formula; symmetry; case; expt.; method; remark; result
In3BiSe6; Pm, no. 6; -; -; r²SCAN+D3(BJ); doubtful; m_e* 0.23 m_0
Ga2AsSb; P3m1, no. 156; +1.2% uniaxial strain along [11-20]; -; HISS; -; average volume per atom 25.5 Å³ per atom
fcc Au; -; -3% biaxial strain in the (111) plane; -; DFT (LDA); doubtful; energy relative to the unstrained structure 23.06 meV per atom
CoIn2SnBi; P3m1; -; -; WC; -; DOS within ~0.2 eV of E_F 0.608 states/eV per atom
AlInP2; P-4m2, no. 115; +3% biaxial strain in the (001) plane, other dimensions held; Al0.5In0.5P (alloy, F-43m): smallest direct gap 2.61 eV (film, 6e+17 carriers per cm³, p-type cladding layer in laser structure, photoreflectance); GW (G0W0@r²SCAN); -; calculated minimum direct band gap 2.315 eV
InLaO3; P6_3/mmc, no. 194; -1.2% biaxial strain in the (0001) plane; unstrained InLaO3 (Pnma): volume 13.97 Å³/atom (295 K, diffraction); DFT-PBEsol; -; average volume per atom 15.3 Å³ per atom
Cu2GdMg; Fm-3m, no. 225; -; -; DFT-r2SCAN; -; average volume per atom 18.4 Å³ per atom
NiIrSi2; Pmm2, no. 25; -; -; DFT-r2SCAN; -; calculated energy band gap 0.00 eV
MoV4Zr; F-43m, no. 216; -; -; DFT-r2SCAN; -; lowest optical-branch frequency at the BZ center (negative for an imaginary mode) 174.2 cm⁻¹
ZnMgLa2N; P4/mmm, no. 123; at 4.5 GPa; -; DFT-HSE06; -; DOS within ~0.2 eV of E_F 0.534 states/eV per atom
AgLaSrSe3; Cmcm, no. 63; -; -; DFT-PBEsol; -; m_e* 1.09 m_0
1:2 ordered perovskite Ta2CaBa3O9; -; -; -; DFT-PBEsol; -; average volume per atom 14.5 Å³ per atom
IrRuGeSi; P4mm, no. 99; -; -; PET-OMat-S (machine-learned potential); without LO-TO splitting; top zone-centre optical mode 393 cm⁻¹
PInO3; Cmc21; -; -; r²SCAN+D3(BJ)-ATM; -; Γ-point frequency of the computational cell's topmost phonon branch 1065 cm⁻¹
AuAgSr2O4; C2/m, no. 12; +0.5% biaxial strain in the (100) plane; -; DFT-r2SCAN; without LO-TO splitting; top zone-centre optical mode 549 cm⁻¹
Si3Ge2Sn; I-4m2; +2.4% uniaxial strain along [001]; -; DFT (LDA); -; calculated energy band gap 0.15 eV
In4NAs3; P3m1, no. 156; -; -; DFT (LDA); -; average volume per atom 24.3 Å³ per atom
Al3ZnTi3Si2; P-62m, no. 189; on the lattice of Sc3ZnAl3Si2; -; PBEsol+DMFT; -; "max. long-lived d moment (PM state) 0.313 Bohr magnetons; max. d-shell μ_inst 1.699 Bohr magnetons; quasiparticle mass renormalisation 1.284"
Pd3Ca2Si; R-3m, no. 166; -; -; SCAN; -; E_form -0.86 eV atom⁻¹
NaCs2P; P6_3/mmc, no. 194; -; -; DFT-r2SCAN; -; average volume per atom 39.3 Å³ per atom
half-Heusler PtTiGe; F-43m, no. 216; -0.75% uniaxial strain along [110]; -; mBEEF; -; average volume per atom 17.2 Å³ per atom
BiTeBr; P6_3mc, no. 186; -; BiTeBr (P3m1): thermal conductivity 1.3 W/(m K) (295 K, less the electrons' part, experimental lattice part); r²SCAN+D3(BJ); -; "lowest optical-branch frequency at the BZ center (negative for an imaginary mode) 17.96 cm⁻¹; directionally averaged lattice thermal conductivity κ_L at 300 K 2.276 W/mK; κ_lat ⊥ c at 300 K 3.088 W/mK; average lattice thermal conductivity of the isotopically pure crystal at 300 K 2.289 W/mK"
Be3Fe; P4/mmm, no. 123; -; -; DFT-r2SCAN; not the ground state; average volume per atom 8.5 Å³ per atom
Na2YSbSe4; P2/m; -; -; DFT-PBEsol; doubtful; m_e* 0.22 m_0